Simulation summary

DFT-PBE predicts that cubic Li3Au [#225] has a volume of 15.8 Å³/atom. In experiments on it, the volume is 15.64 Å³/atom (diffraction). DFT-PBEsol predicts that Na3LiZn2S4 [Imm2] (+2.4% uniaxial strain along [100], other dimensions held) has a calculated band gap of 1.54 eV. PET-OMAD-S (machine-learned potential) gives hexagonal osmium monosilicide (OsSi) [#194] (started as NiAs type) a formation energy of -0.04 eV/atom. Experiment gives OsSi (P213) a formation enthalpy of -65.2 kJ/mol, or -0.338 eV/atom (298 K). PET-OMat-S+D3(BJ) (machine-learned potential) gives monoclinic SnPtS4 [#12] (+3% uniaxial strain along [001]) a volume of 20.9 Å³/atom. PET-OMat-S (machine-learned potential) gives rhombohedral LiFe2AgO6 [#155] a lowest optical phonon at the zone centre (negative if imaginary) of -121.5 cm⁻¹. rev-vdW-DF2 gives tetragonal lithium sulfide (Li2S) [#136] a volume of 18.1 Å³/atom. In experiments on Li2S (Fm-3m), the volume is 15.62 Å³/atom (diffraction). DFT-r2SCAN predicts that NaBiTe2 [R-3m] has an energy relative to the P4/mmm structure of -128.7 meV/atom. r2SCAN+D3(BJ) gives monoclinic ordered WS0.75Se1.25 [#8] (Cm order with 40% unlike pairs) an energy relative to the Cm order with 50% unlike pairs of 3.129 meV/atom. SevenNet-l3i5 (machine-learned potential) predicts that monoclinic TiSi2O6 [#5] has a volume of 15.5 Å³/atom. DFT-r2SCAN predicts that hexagonal TaMoCo6 [#187] (-2.25% biaxial strain in the (0001) plane) has a calculated band gap of 0.00 eV. PBE+D3 gives rhombohedral ordered AlAs0.5Sb0.5 [#160] (+1.6% biaxial strain in the (0001) plane, other dimensions held) a hole mass (harmonic mean over directions) of 0.169 m_e and a mean in-plane stress, positive in tension of 2.146 GPa. PET-OMAD-S (machine-learned potential) predicts that monoclinic ordered Hf0.5Zr0.25Ti0.25Si [#6] (-1.6% biaxial strain in the (010) plane) has an energy relative to the unstrained cell of 7.243 meV/atom and a mean in-plane stress, positive in tension of -4.471 GPa. DFT-PBEsol gives AgCrSeTe [R3m] (+1.5% biaxial strain in the (0001) plane) a largest spin moment on one atom of 2.976 μB, an energy relative to the unstrained cell of 2.671 meV/atom and a mean in-plane stress, positive in tension of 1.304 GPa. DFT-PBEsol gives rhombohedral Zr3Ge3N8 [#146] a formation energy of -0.74 eV/atom. DFT-PBE predicts that orthorhombic CuGaPCl [#24] has a lattice constant a of 5.649 Å, a lattice constant b of 5.789 Å, a lattice constant c of 10.73 Å, a density of 3.778 g/cm³, a mean distance to the nearest neighbour of 2.316 Å and a shortest distance from P to its first shell of neighbours of 2.214 Å. EAM (force field) gives trigonal Al2Cu [#164] (+4.5% biaxial strain in the (11-20) plane) (remark: doubtful: it relaxed to a cell whose proportions differ from the given one's by over 8%) an energy relative to the unstrained cell of 25.99 meV/atom and a mean in-plane stress, positive in tension of 5.173 GPa.